DFT (r2SCAN) gives palladium indium silicide (Pd3InSi4) (space group P21/m, #11) an atomic volume of 17.9 A^3/atom. As measured, BaGe2As2 (P42mc) has a volume of 26.26 Å³/atom (diffraction). DFT (r2SCAN) gives BaGe2As2 (space group P42mc) an atomic volume of 26.9 A^3/atom. DFT (r2SCAN) predicts that intermetallic CaRhAl (space group Pnma, #62) has a magnetization M of 0.00 μB per atom. derived from the RPA on the volume (on r²SCAN's orbitals) predicts that FeB-type thorium monosilicide has a RPA partial density of Th of 7.96 g/cm³.